Calculated properties

[PBE] K2MnBr6 (potassium manganese bromide) [Fm-3m]: cell volume per atom = 32.0 A^3/atom
[r2SCAN] cotunnite-type SrH2: cell volume per atom = 14.8 A^3/atom; vs expt.: volume = 14.93 Å³/atom (293 K, diffraction)
[PBE] YCuS2 (yttrium copper sulfide) [R-3m]: cell volume per atom = 25.8 A^3/atom; vs expt.: YCuS2 (Pnma): volume = 21.06 Å³/atom (diffraction)
[r2SCAN0] HeCs2SiF6 [Fm-3m]: cell volume per atom = 17.5 A^3/atom
[PBE] LuIrBi intermetallic [F-43m]: cell volume per atom = 24.3 A^3/atom
[r2SCAN] Ni3SnN (nickel tin nitride) [Pm-3m]: cell volume per atom = 11.6 A^3/atom
[r2SCAN+U] RaBaFeTeO6 [Cccm]: cell volume per atom = 14.1 A^3/atom
[r2SCAN] Li2Mn3O(BO3)2 [Cc]: cell volume per atom = 10.4 A^3/atom
[r2SCAN] PbCu2SiS4 [I-42m]: cell volume per atom = 20.1 A^3/atom
[r2SCAN] Cs3K5O4 (cesium potassium oxide) [Cm], non-spin-polarized: cell volume per atom = 26.2 A^3/atom
[r2SCAN+rVV10] MnOF2 [Cmc21]: cell volume per atom = 10.6 A^3/atom
[HSE06] Pb2ZnF6 (lead zinc fluoride) [Cm]: cell volume per atom = 15.1 A^3/atom
[r2SCAN+rVV10] LaI2 (lanthanum iodide) [P21/m]: cell volume per atom = 41.3 A^3/atom; vs expt.: LaI2 (I4/mmm): volume = 35.81 Å³/atom (diffraction)
[r2SCAN+rVV10] Ta2Bi [P-3m1]: cell volume per atom = 24.9 A^3/atom
[PBE] LiCaPtSb (lithium calcium platinum antimonide) [F-43m]: cell volume per atom = 20.9 A^3/atom
[PBE+D3] SiF4 [I-43m]: cell volume per atom = 16.9 A^3/atom; vs expt.: volume = 15.83 Å³/atom (diffraction)
[r2SCAN] Mn9Pt8B2 [Cmmm]: cell volume per atom = 13.6 A^3/atom
[r2SCAN] Mn3Fe2Se6 [Pmm2]: cell volume per atom = 25.1 A^3/atom
[r2SCAN] RbNa3SiO4 [C2/c]: cell volume per atom = 13.9 A^3/atom
[r2SCAN+U] MgV2F6 (magnesium vanadium fluoride) [P1]: cell volume per atom = 12.0 A^3/atom
[PBE] Cr2NiSi6 (chromium nickel silicide) [C222]: cell volume per atom = 12.2 A^3/atom
[r2SCAN] YFe3NiB (yttrium iron nickel boride) [P6/mmm]: cell volume per atom = 13.1 A^3/atom
[r2SCAN] BaZn4Ge4 (barium zinc germanide) [I4/m]: cell volume per atom = 21.2 A^3/atom
[PBE] K5LiO2I2 [Pbam]: cell volume per atom = 28.2 A^3/atom
[PBE] Li2Mn3V2Cl12 [C2/m]: cell volume per atom = 21.9 A^3/atom
[r2SCANh] Lu2ZnTiO6 [P21/c]: cell volume per atom = 11.0 A^3/atom
[r2SCAN] NbAu5Ga2 intermetallic [Pmc21], non-spin-polarized: cell volume per atom = 17.4 A^3/atom
[r2SCAN] Na2BeSiO4 [Pmn21]: cell volume per atom = 10.7 A^3/atom; vs expt.: Na2BeSiO4 (Pca21): volume = 10.51 Å³/atom (diffraction)
[r2SCAN+U] spinel CoO2: cell volume per atom = 10.2 A^3/atom; vs expt.: CoO2 (Cm): volume = 10.12 Å³/atom (diffraction)
[r2SCAN] Gd2Ru3Ir2Ga9 [I4/mmm]: cell volume per atom = 16.0 A^3/atom
[r2SCAN] (CNCl)(CCl4) [P21/m]: cell volume per atom = 27.3 A^3/atom
[r2SCAN] HgB2O4 [C2/c]: cell volume per atom = 11.5 A^3/atom